We ran OFR2 on Bi_Ca in orthorhombic CaCu2O3 (Pmmn) (sublattice concentration 1/8) (remark: doubtful: it includes the strain energy of another functional's geometry) and found that its substitutional energy is 4.21 eV.
When the (10-11) surface plane of rhombohedral Ta3Mo4 (R-3m) (t_film = 11.4 Å) is calculated with GGA-PBEsol, the density of states within about 0.2 eV of the Fermi energy is 0.780 states/eV per atom.
We ran PET-OMat-S (machine-learned potential) on tetragonal Mn4FePtNi4 (P4mm) (remark: doubtful: it relaxed to a cell whose proportions differ from the given one's by over 8%; without LO-TO splitting) and found that its ω_max(Γ) is 261 cm^-1.
When an atomically thin sheet of monoclinic Ag2BrCl3 (Pm) (3 ML) is calculated with HSE06+D3(BJ), the calculated bandgap energy is 0.00 eV.
We ran HISS on a (010)-cut slab of iron(II) pyrophosphate (with a thickness of about 12 Å) and found that its largest on-site spin moment is 3.590 μ_B.
We ran HSE06 hybrid DFT on the (11-20) surface of Zr2NiP2 (P63/mmc) (7.5 Å film) and found that its density of states within about 0.2 eV of the Fermi energy is 0.440 states/eV per atom.
We ran HSE06 hybrid DFT on v_N[0] (site 1 of 4) in orthorhombic Ga3AlN4 (Fmm2) (supercell of 32 atoms) and found that its mean radial shift ⟨Δr⟩ of the defect's first neighbours (negative if inward) is -0.036 angstrom and its maximum host-atom displacement is 0.133 angstrom.
When ZrCo2Al (Fm-3m) is measured, the saturation moment per atom is 0.1975 μB. We ran GGA-PBEsol on cubic ZrCo2Al (Fm-3m) and found that its net magnetic moment μ is 0.24 Bohr magnetons per atom.
When orthorhombic Cd3Zn2S2Te3 (Imm2) is calculated with HISS, the calculated smallest direct gap is 1.863 eV and the directional harmonic mean hole mass ⟨1/mh*⟩⁻¹ is 0.348 m_0.
When the (110) surface plane of cubic BaSrSi (F-43m) (t_film = 13.6 Å) is calculated with DFT-LDA, the calculated bandgap energy is 0.00 eV.
When Bi_Pb (site 4 of 5) in triclinic Pb5SnSSe5 (P1) (sublattice concentration 1/15) is calculated with PET-OMAD-S (machine-learned potential), the substitutional energy is 0.55 eV.
When monoclinic PdAuSn8 (P2/c) is calculated with PET-OMAD-S (machine-learned potential), the E_f is -0.20 eV/atom.
When MgPbS2 (C2/m) is calculated with PET-OMat-S (machine-learned potential) (remark: without LO-TO splitting), the ω_max(Γ) is 265 cm^-1.
We ran HSEsol on the (010) surface plane of monoclinic Fe2Nb2O7 (C2/m) (t_film = 4.0 Å) (remark: doubtful: this k-mesh is coarse for a metal) and found that its electron affinity χ is 3.59 eV.
We ran r2SCAN meta-GGA on the (001) surface plane of monoclinic Rb2ZrCl2I4 (C2/m) (t_film = 12.8 Å) and found that its mean nearest-neighbour (NN) spacing is 2.905 angstrom, its slab thickness between the outermost nuclei is 10.07 angstrom and its shortest interatomic distance is 2.421 angstrom.
When monoclinic Zr6AlGa2N3 (C2/m) is calculated with GGA-PBEsol, the incompressibility is 150 GPa.
When Li2ZnSiSe2Te2 (C2) is calculated with WC, the E_f is -0.63 eV/atom.
We ran BEEF-vdW on the (10-11) surface plane of trigonal SrMg2As2 (P-3m1) (t_film = 10.1 Å) and found that its calculated smallest direct gap is 1.352 eV.
We ran rVV10 on Sb3AsTe3 (C2/m) and found that its density of states within about 0.4 eV of the Fermi energy is 0.181 states/eV per atom.
When hexagonal SrPt2Si (P6222) is calculated with GGA-PBEsol, the E_f is -0.97 eV/atom.
We ran HISS on the (100) surface of Zn7Al (I4/mmm) (7.7 Å film) and found that its density of states within about 0.2 eV of the Fermi energy is 0.300 states/eV per atom.
When orthorhombic MoW2O8 (Amm2) is calculated with r2SCAN+rVV10 (remark: doubtful: it includes the strain energy of another functional's geometry), the E_f is -2.22 eV/atom.
When a neutral Pd-on-Ga antisite in ScPd2AgGa2 (P-3m1) (36-atom cell, from the pure elements) is calculated with rev-vdW-DF2 (remark: doubtful: it includes the strain energy of another functional's geometry), the formation enthalpy is 0.25 eV.
When monoclinic KCeSiS4 (P21/m) is calculated with HSE06 hybrid DFT, the calculated electronic gap between occupied and empty levels is 3.112 eV and the largest on-site spin moment is 0.983 μ_B.
When inverse perovskite Sr3NSb is calculated with r2SCAN meta-GGA, the longitudinal sound velocity vl (polycrystalline) is 4.727 km s⁻¹, the S-wave velocity of the polycrystalline material is 2.965 km s⁻¹ and the elastic-constant Debye temperature TD is 319.9 K.
When Lu_Pd in L12 PdCu3 (Pm-3m) (sublattice concentration 1/8) is calculated with r2SCAN+SOC, the substitutional energy is 0.33 eV.
We ran GGA-PBEsol on I_Se (next to 2 Cu and 3 Sc) in monoclinic ScCuSe2 (P2/m) (sublattice concentration 1/16) and found that its cell length a is 6.298 angstrom, its lattice parameter b is 3.864 angstrom, its c lattice constant is 6.640 angstrom, its average distance from the dopant site to its 5 nearest neighbors is 3.042 angstrom and its ΔV_atom/V_atom is 0.934 %.
We ran HSE06 hybrid DFT on tetragonal Ba2MgS2I2 (I4/mmm) and found that its single-crystal elastic constant C44 is 13.63 GPa, its ν (Hill average) is 0.256, its longitudinal sound velocity vl (polycrystalline) is 3.533 km s⁻¹, its S-wave velocity of the polycrystalline material is 2.024 km s⁻¹ and its elastic-constant Debye temperature TD is 211.0 K.
We ran rev-vdW-DF2 on v_Se[0] (site 2 of 3) in triclinic Sb6S2Se3Te4 (P1) (30 atoms per supercell, pure elements as reference) and found that its formation enthalpy is 1.38 eV.
When InAs (F-43m) is measured, the band gap is 0.36 eV. When zinc-blende indium(III) arsenide (F-43m) is calculated with r2SCAN0, the calculated max. energy gap near EF is 1.591 eV and the calculated electronic gap between occupied and empty levels is 1.591 eV.
We ran SG4 on the (0001) surface plane of hexagonal CaMg3Cu3 (P63/m) (t_film = 6.3 Å) and found that its density of states within about 0.2 eV of the Fermi energy is 0.523 states/eV per atom.
When the (001) surface of In2Al (C2/c) (6.7 Å film) is calculated with r2SCAN+D3(BJ)-ATM+SOC, the work function φ is 4.13 eV.